Simulation summary

HgGeNAs in P3m1, trigonal, (11-20) surface, 3.9 Å film | PBEsol+D3(BJ) | E_vac − E_VBM: 5.19 eV
InGa2Al2P5 (indium gallium aluminum phosphide) in Imm2, orthorhombic, (100) surface, 5.9 Å film | DFT-PBEsol | E_vac − E_VBM: 5.23 eV
PtS2 (platinum sulfide) in P-3m1, trigonal, sheet, 1 layer | HSE03 | E_vac − E_VBM: 6.92 eV
HfZrSe4 in R-3m, (11-20) surface, 9.9 Å film | DFT (r2SCAN) | E_vac − E_VBM: 4.88 eV
SbScSe2Te in R3m, rhombohedral, sheet, 1 layer | PBE+D3(BJ) (remark: doubtful) | E_vac − E_VBM: 4.61 eV
InVC2 (indium vanadium carbide) in R3m, rhombohedral, (11-20) surface, 10.2 Å film | rSCAN | E_vac − E_VBM: 4.28 eV
HfZrO4 in I-4m2, (100) surface, 8.0 Å film | HSE06@PBE | E_vac − E_VBM: 7.95 eV
4H-Ge, (0001) surface, 6.7 Å film, hydrogen-capped | rSCAN | E_vac − E_VBM: 4.88 eV
ordered KCl0.5Br0.5 in R-3m, rhombohedral, (10-10) surface, 3.8 Å film | HSE06@PBE | E_vac − E_VBM: 6.30 eV
wurtzite ZnO, (10-10) surface, 8.4 Å film | PBE+D3(BJ) | E_vac − E_VBM: 5.85 eV; vs observed: ionisation energy = 7.82 eV ((10-10) face)
zinc-blende CdO, (110) surface, 5.4 Å film | DFT-PBEsol | E_vac − E_VBM: 5.58 eV
ordered Hf0.5Ti0.5O2 in P2/c, monoclinic, (001) surface, 5.1 Å film | hybrid DFT (HSE06) | E_vac − E_VBM: 7.14 eV
geikielite (MgTiO3) in R-3, (0001) surface, 13.9 Å film | DFT (r2SCAN) | E_vac − E_VBM: 6.01 eV
Ga2AlAs2Sb in P3m1, trigonal, (11-20) surface, 8.4 Å film | DFT-PBE | E_vac − E_VBM: 4.92 eV
InBiGaAlSb4 in I-4, tetragonal, (100) surface, 12.8 Å film | DFT (r2SCAN) | E_vac − E_VBM: 5.06 eV
ordered W0.5Mo0.5S2 in Cm, monoclinic, sheet, 2 layers | PBE+rVV10L (remark: doubtful) | E_vac − E_VBM: 5.31 eV
orthorhombic BaGeO3, (001) surface, 6.4 Å film | DFT-PBEsol | E_vac − E_VBM: 5.34 eV
TiSiC2 in P63mc, hexagonal, (11-20) surface, 6.4 Å film | RPBE | E_vac − E_VBM: 3.74 eV
beta-GaN, (110) surface, 9.5 Å film | DFT-PBEsol | E_vac − E_VBM: 5.83 eV; vs observed: GaN (P63mc): ionisation energy = 7.5 eV (p-type; sum of electron affinity and band gap)
WSSe in R3m, sheet, 3 layers | DFT-PBE (remark: doubtful) | E_vac − E_VBM: 5.69 eV
WSTe in Cm, monoclinic, sheet, 2 layers | PBE+D3(BJ) (remark: doubtful) | E_vac − E_VBM: 5.19 eV
AlAs, (110) film, about 8 Å thick, with Sb for the outermost As | DFT-PBEsol | E_vac − E_VBM: 4.76 eV
R8 Si in R-3, rhombohedral, (10-11) surface, 5.8 Å film, hydrogen-capped | LAK | E_vac − E_VBM: 4.95 eV
Bi3SbS2TeSe3 in Cm, sheet, 1 layer | PBEsol+D3 (remark: doubtful) | E_vac − E_VBM: 5.84 eV